Calculated properties

SnO₂, 2D sheet by r²SCAN -> electron affinity 5.35 eV
cubic SrTiO3 (Pm-3m), +2.4% biaxial strain in the (111) plane, other dimensions held by GGA-PBEsol (remark: without LO-TO splitting) -> top optical phonon 494 cm-1; vs measured: unstrained SrTiO3 (cubic perovskite, Pm-3m): highest zone-centre phonon = 546 cm⁻¹ (earlier experimental reports)
Hf₄CdC₂As (P6̄m2) by r²SCAN -> energy of formation -0.90 eV/atom
TiSiGe (Fdd2), +2% uniaxial strain along [100] by GGA-PBEsol (remark: doubtful) -> energy relative to the unstrained cell 3.927 meV/atom
C₂₂H₁₂Se₂ (P1) by HSE06+D3(BJ) (remark: doubtful) -> mean electron mass 1.90 m_e
Ba₂Pt₃CuSn₄ (P4̄m2), at p = 1 GPa by HSE -> volume 23.7 Å³/atom
SrCa₂TeN₄ (Pmn2₁) by GGA-PBEsol -> onset of strong absorption (10 per μm) 3.027 eV, reflectance at 589 nm 20.11 %, extinction coefficient at 589 nm 0.021, refractive index at 193 nm 2.063, extinction coefficient at 193 nm 1.526
Ga₃AlO₆ (Cmc2₁) by M06-SX -> calculated smallest direct gap 4.454 eV; vs measured: Al0.5Ga1.5O3 (alloy, monoclinic beta, C2/m): band gap = 5.15 eV (film, XPS energy loss onset)
AuCu₂GeTe₄ (Aem2) by SevenNet-0 (machine-learned potential) -> volume 28.2 Å³/atom
C₁₄H₁₈Br₂At₂N₂ (P1̄), at p = 3 GPa by r²SCAN (remark: doubtful) -> hole mass (harmonic mean over directions) 1.420 m_e
Y3SiN (Pm-3m) by N12 -> energy of formation -0.92 eV/atom
Ba₆NiCu (P3̄1c) by PBEsol+SOC -> density of states within about 0.4 eV of the Fermi level 0.980 states/eV per atom